DFT results

When Al₂As₃In₃P₂ (Imm2, orthorhombic) is calculated with PBEsol, the cell volume per atom is 24.8 Å³/atom.

When Br₄CaK₂ (C2/m, monoclinic) is calculated with PET-OMat-S (machine-learned potential), the cell volume per atom is 35.6 Å³/atom.

When Cu₅GaHg₂ (Fmmm, orthorhombic) is calculated with PET-OMAD-S (machine-learned potential) (remark: doubtful), the cell volume per atom is 13.9 Å³/atom.

We ran PBEsol on InO₄V-V and found that its cell volume per atom is 11.0 Å³/atom. In experiments on InO4V (Cmcm), the volume is 13.53 Å³/atom (diffraction).

We ran HSE06 on AlGe₄In₃O₁₄ (R3̄m, rhombohedral) and found that its cell volume per atom is 10.1 Å³/atom.

We ran r2SCAN on CdO₆Zn₅ (Cm, monoclinic) and found that its cell volume per atom is 12.6 Å³/atom.

We ran HSE06 on AlGaHf₂Pt₁₂ (I4/mmm, tetragonal) and found that its cell volume per atom is 15.4 Å³/atom.

When SrIn2P2 (C2/m) is calculated with PBEsol, the cell volume per atom is 25.8 Å³/atom. As measured, SrIn2P2 (P63/mmc) has a volume of 25.86 Å³/atom (90 K, diffraction).